- tetragonal cupric chromite [I4₁/amd, tetragonal]: r2SCAN+U B0 188 GPa [measured: bulk modulus 152 GPa (powder, 300 K, diamond-cell X-ray diffraction in helium)]
- C2H4O [P21/c]: r2SCAN+rVV10 B0 12 GPa